Q: What does PBEsol give for Cd5 S2 Se3 in R3m ((0001)-plane biaxial strain: -1%) (remark: without LO-TO splitting)?
A: The highest Γ-point phonon frequency is 290 cm^-1.

Q: What does PET-OMat-S (machine-learned potential) give for Au1 N1 Ti3 in Pm-3m (+3% (001) biaxial strain, out-of-plane dimension fixed)?
A: The wavenumber of the lowest-lying optical phonon at the Brillouin zone centre (negative if imaginary) is 105.0 cm^-1.

Task: estimate the PBEsol+DMFT result for MgZrMn4 in F-43m.
Answer: long-time d-shell moment in the paramagnet (maximum over sites) 0.830 Bohr magnetons, max. instantaneous d moment 2.231 Bohr magnetons and ratio of the quasiparticle effective mass to the band mass 1.977

Experimentally, WSnO4 (β, cubic, P213) has a band gap of 2.6 eV.
Task: estimate the vdW-DF3-opt2 result for orthorhombic WSnO4.
Answer: calculated lowest direct band-gap energy E_dir 1.702 eV

Q: What does r²SCAN+D3(BJ)-ATM give for Al7 As6 N1 in R3?
A: The calculated energy gap is 1.6 eV.

Task: estimate the HSE06 result for Cl6 In2 Pb1 Sr1 in R3 (keeping the CaIn2PbCl6 lattice).
Answer: calculated energy gap 3.9 eV

Q: What does r2SCAN give for Bi4 Mg1 O8 in P-1?
A: The me* is 0.67 m₀.

In the lab, Cu3As (P-3c1) shows a volume of 13.48 Å³/atom (diffraction).
Q: What does LDA give for tricopper arsenide (Cu3As) in Pm-3m?
A: The V/N is 22 Å^3/atom.